With r2SCAN meta-GGA, we obtain for HgSn₄Se₅ [I4/m] a near-Fermi-level density of states (DOS, window half-width ≈ 0.2 eV) of 0.255 states/eV per atom.
Calculations on Ag2Zn5Al [I4/mmm] with r2SCAN meta-GGA yield an electron-phonon resistivity at 300 K of 8.2 μΩ cm.
Calculations on Rb2NbSeBr3F2 [Fmm2] with r2SCAN meta-GGA yield a volume of 30.5 A^3/atom.
Calculations on TiTa₂N [P4/nmm] with DFT (PBEsol) yield an electron-phonon resistivity at 300 K of 29.0 μΩ cm.
With HSE06 hybrid DFT, we obtain for Zr2CrN [R-3m] a near-Fermi-level density of states (DOS, window half-width ≈ 0.2 eV) of 0.395 states/eV per atom, a degree of spin polarisation around EF of 12.52 % and a highest spin magnetic moment among all atomic sites of 4.262 Bohr magnetons.
Calculations on Sr₂CuZn [R3m] with PET-MAD-S 1.6 (machine-learned potential) yield a lowest zone-center optical phonon frequency (negative if imaginary) of 68.87 cm^-1.
With DFT (PBEsol), we obtain for BeZn₃Cd₂S₄Se₂ [P1] an average electron effective mass of 0.16 m_0.
With DFT (PBEsol), we obtain for Mg3AuZn2 [P4/mmm] a near-Fermi-level density of states (DOS, window half-width ≈ 0.2 eV) of 0.296 states/eV per atom, a Drude ħω_p (rms average over x, y and z) of 8.114 eV, an ab-plane unscreened plasma frequency of 8.326 eV, a ħω_p,c of 7.674 eV, a ρ × λ (directional average) of 9.124 10⁻¹⁶ Ω m² and a bulk resistivity × MFP, basal plane of 8.726 10⁻¹⁶ Ω m².
With DFT-LDA, we obtain for PtAg₃ [Pm-3m] (ε_[111] = +3%, uniaxial) a near-Fermi-level density of states (DOS, window half-width ≈ 0.2 eV) of 0.309 states/eV per atom.
Calculations on W₂TaVC₂ [Cm] with MS-PBEl yield a volume of 12.4 A^3/atom.
With HSE06 hybrid DFT, we obtain for ordered Cd₀.₇₅Zn₀.₂₅O [P-43m] (+1% (110) biaxial strain, out-of-plane dimension fixed) a computed band gap of 1.20 eV. Measurements on unstrained Cd0.75Zn0.25O (alloy, Fm-3m) find an optical gap of 2.8 eV.
Calculations on ZrNiCuAl [F-43m] with HISS yield a computed band gap of 0.00 eV.